## rock salt titanium(III) nitride (No. 225)
GGA-PBE results
V/N: 9.6 Å3/atom
observed: volume = 9.51 Å³/atom (diffraction)

## Sn2ZrGeO8 (No. 25)
GGA-PBE results
V/N: 11.5 Å3/atom

## Cu2HfVO4 (No. 123)
DFT-LDA results
net magnetization: 0.28 μ_B/atom

## ordered In0.5Al0.5Sb (No. 115)
GGA-PBEsol results
calculated Eg: 0.49 eV

## Sr2CaMn4O8 (Cmmm)
r²SCAN results
largest on-site spin moment: 3.960 μB

## molybdenum (No. 229)
DFT-LDA results
C44: 106.4 GPa
observed: C44 = 110 GPa (bcc)

## VCr3B3C (Amm2), -1.6% biaxial strain in the (001) plane
GGA-PBEsol results
V/N: 8.0 Å3/atom

## ordered NiSi0.25Ge0.75 (No. 6), -1% biaxial strain in the (001) plane
PET-OMAD-S (machine-learned potential) results
V/N: 12.7 Å3/atom

## BaSrHf2O6 (No. 123)
GGA-PBE results
bulk modulus: 160 GPa

## Zn2PI, 2D sheet, on the lattice of Zn2PBr
PBE+D3(BJ) results
remark: doubtful
conduction band minimum below the vacuum level: 2.57 eV

## Hg3STe2 (No. 156), +1.5% uniaxial strain along [0001]
Stillinger-Weber (force field) results
remark: without LO-TO splitting
highest-frequency Γ mode without LO–TO splitting: 320 cm⁻¹

## ordered ReS0.5Se1.5, 2D sheet, on the lattice of W2SSe3
GGA-PBE results
remark: doubtful
workfunction: 4.57 eV

## ordered CdSe0.5Te0.5 (No. 166)
GGA-PBE results
mass density: 6.824 g/cm^3
mean nearest-neighbour (NN) spacing: 2.938 Å
cell length a: 4.177 Å
unit-cell edge length c: 20.84 Å
mean Cd-site bond distance (CN = 6): 2.974 Å

## BaSr2Hf3O9 (No. 65)
WC results
V/N: 14.0 Å3/atom

## Zr2GeSiTe8 (No. 47)
MACE-MPA-0 (machine-learned potential) results
E_f: -0.27 eV per atom

## Li5TiNAs2 (No. 123)
DFT-LDA results
remark: doubtful: the k-mesh, or the interpolation on it, may be too coarse
DOS within ~0.2 eV of EF: 0.137 states/eV per atom